formula	space group	case	theory	remark	mean atomic volume [A^3/atom]	measured
trigonal TaSi5C6	P3m1	-	PBE	-	11.1	-
monoclinic WMo3S8	Cm	uniaxial [010] strain of +2%	PBE+D3(BJ)	-	17.4	-
tetragonal Pb3SnSe4	P4/mmm	-	PBE	-	29.5	-
Na2LiAg2F5	Imm2	at 6 GPa	PBEsol	-	11.7	-
cubic WRhCd2	Fm-3m	-	MACE-MPA-0 (machine-learned potential)	-	17.6	-
Zn5SSe4	R3m	-	Stillinger-Weber (force field)	-	22.2	-
Cd3HgTe4	P-43m	-	Stillinger-Weber (force field)	-	33.9	-
monoclinic FeNi4	C2/m	-	PBE	-	11.0	-
α-LiAlO2	R-3m	-	r²SCAN+D4	-	7.9	LiAlO2 (P41212): volume 10.43 Å³/atom (345 K, diffraction)
monoclinic Al4P3As	Cm	-	PBE	-	21.5	-
hexagonal CaAgAs	P63/mmc	-	PBE	-	22.9	CaAgAs (P-62m): volume 21.32 Å³/atom (diffraction)
orthorhombic SrLuCuS3	Cmcm	-	PBE	-	21.4	volume 21.15 Å³/atom (298 K, diffraction)
rhombohedral InTe	R3m	-	PBE+D3(BJ)	-	35.2	InTe (Fm-3m): volume 29.22 Å³/atom (diffraction)
PdPtSbAs	P3m1	-	PBE	-	19.7	-
cubic CsAu	Pm-3m	uniaxial [111] strain of -0.75%	optB88-vdW	-	37.4	unstrained CsAu (Pm-3m): volume 38.60 Å³/atom (293 K, diffraction)
trigonal MgCd2Hg3S6	P3m1	-	PBEsol	-	24.8	-
L12 La3In	-	-	PBEsol	-	30.6	volume 32.88 Å³/atom (diffraction)
monoclinic In2GaAs3	Cc	-	SevenNet-0 (machine-learned potential)	-	27.6	-
trigonal Mg2PbZn3Te6	P3m1	-	PET-MAD-S 1.6 (machine-learned potential)	-	32.8	-
Ru3Co2Ni	P-3m1	-	r2SCAN	doubtful	12.4	-
hexagonal Laves phase NbFe2	-	-	PET-OMat-S (machine-learned potential)	-	13.1	-
tetragonal W2MnFe	P4/mmm	-	PBE	-	13.6	-
Mg4SnGeSi2N8	P1	+1% uniaxial strain along [001]	MACE-MPA-0 (machine-learned potential)	-	12.1	-
trigonal InAlAsSb	P3m1	uniaxial [11-20] strain of +0.5%	PET-OMat-S+D3(BJ) (machine-learned potential)	-	28.6	-
Hg3Zn5S8	Pm	+1% uniaxial strain along [010]	Stillinger-Weber (force field)	-	21.8	-
rhombohedral AuCuSn2	R3	under biaxial strain of +2% in the (0001) plane	PBE	-	22.2	-
tetragonal In5TlBi6	P-4m2	-	PET-MAD-S 1.6 (machine-learned potential)	-	30.8	-
MgCuO2	P-6m2	-1% biaxial strain in the (0001) plane	r2SCAN	-	10.7	-
orthorhombic Mo3WSe8	Pmm2	under biaxial strain of -1.5% in the (010) plane	GFN1-xTB (tight binding)	-	19.2	-
B2 RuAl	Pm-3m	at 6 GPa	r2SCAN	-	12.9	RuAl (Pm-3m) at ambient pressure: volume 13.39 Å³/atom (diffraction)
LiAuSb	P4/nmm	-	rev-vdW-DF2	-	23.0	-
orthorhombic AgRu	Ama2	-	PBEsol	-	15.1	-